When Sc4In2CN in P-3m1, no. 164 is calculated with DFT-PBEsol, the frequency of the lowest Γ-point optical mode (negative values denote imaginary frequencies) is 60.09 cm-1, the phonon-induced electrical resistivity parallel to the basal plane at 300 K is 16.34 micro-ohm cm, the c-axis electron-phonon resistivity at 300 K is 663.2 micro-ohm cm, the λe-ph is 0.303 and the electron mean free path (EMFP) at 300 K is 7.539 nm.

We ran DFT-HSE06 on Y2PtCu in P4/mmm, no. 123 and found that its calculated bandgap is 0.00 eV.

When half-Heusler MgPtSb is calculated with PBEsol+SOC, the frequency of the lowest Γ-point optical mode (negative values denote imaginary frequencies) is 140.3 cm-1.

We ran DFT-r2SCAN on Zr4AuZn3 in P4/mmm and found that its atomic volume is 18.7 Å3/atom.

When KNaTeBr4Cl2 in C2, no. 5 is calculated with DFT-r2SCAN, the mean high-frequency relative permittivity is 3.216 and the orientationally averaged refractive index in the long-wavelength limit is 1.794.

We ran DFT-PBEsol on tetragonal silver thiogallate (+2.4% uniaxial strain along [110]) and found that its frequency of the lowest Γ-point optical mode (negative values denote imaginary frequencies) is 33.33 cm-1.

When GaAl2N3 in I4/mmm, no. 139 (+1.6% biaxial strain in the (001) plane, other dimensions held) is calculated with DFT-HSE06, the calculated direct band gap is 4.566 eV. Experimentally, GaAl2N3 (alloy, P63mc) has a band gap of 4.87 eV (film, optical transmittance and reflectance).

We ran DFT-PBEsol on Rh6Cu3Sn2Si in Immm, no. 71 and found that its B0 is 217 GPa.

When Y2AgF8 in C2/m, no. 12 (on the lattice of La2AgF8) is calculated with DFT-r2SCAN, the DOS near EF (about ±0.4 eV) is 0.225 states/eV per atom.

When Ca4TeSeF4 in Cmmm, no. 65 (+3% biaxial strain in the (001) plane, other dimensions held) is calculated with DFT-HSE06, the ⟨dNN⟩ is 2.561 Å, the min. F–1NN distance is 2.367 Å and the longest F bond length in the first coordination shell is 2.376 Å.

When PbMgCd2TeSSe2 in P1, no. 1 is calculated with PBEsol+SOC (remark: doubtful: it includes the strain energy of another functional's geometry), the E_mix (ref. PbCd3TeSSe2 and PbMg3TeSSe2, both Cm) is 1.331 meV/atom.

We ran PET-OMat-S (machine-learned potential) on Ba2AuAs in Fm-3m, no. 225 (on the lattice of Ba2AuSb) (remark: without LO-TO splitting) and found that its highest Γ-point phonon frequency is 76 cm-1.